Simulation summary

crystal; space group; case; functional; remark; result; lab value
Mg2SiGeO6; R3; -; PBE; -; "density 4.315 g/cm³; mean distance to the nearest neighbour 1.869 Å; lattice constant a 4.977 Å; lattice constant c 13.20 Å; mean distance from Ge to its 6 nearest neighbours 1.950 Å; mean distance from Si to its 6 nearest neighbours 1.832 Å"; -
FeNi₄; C2/m; -; EAM (force field); -; bulk modulus 204 GPa; -
LaPt₂GeSi; Pmm2; -; r2SCAN; -; density of states within about 0.2 eV of the Fermi level 0.483 states/eV per atom; -
HfTa2O6; P-3m1; (10-10) surface, 9.4 Å film; RPBE; -; density of states within about 0.2 eV of the Fermi level 0.402 states/eV per atom; -
Sn2SSe2Te; P3m1; neutral S vacancy, 24-atom cell, from the pure elements; PET-OMAD-S (machine-learned potential); doubtful: it includes the strain energy of another functional's geometry; formation energy 0.8 eV; -
Pb₂SnSe₃ (112̄0) surface; P3̄m1; 8.5 Å slab; HSE06; -; computed band gap 1.3 eV; Pb2SnSe3 (alloy, Fm-3m): band gap = 0.1 eV (film, doped, 2 K, infrared Landau-level magneto-spectroscopy)
WVS2Te2; P-6m2; -; r2SCAN+rVV10; -; "density of states within about 0.4 eV of the Fermi level 0.269 states/eV per atom; spin polarisation near the Fermi level -42.41 %; largest spin moment on one atom 1.020 μB"; -
ZrSeTe; P3m1; 2D form, 3 monolayers; BLYP; -; density of states within about 0.2 eV of the Fermi level 0.240 states/eV per atom; -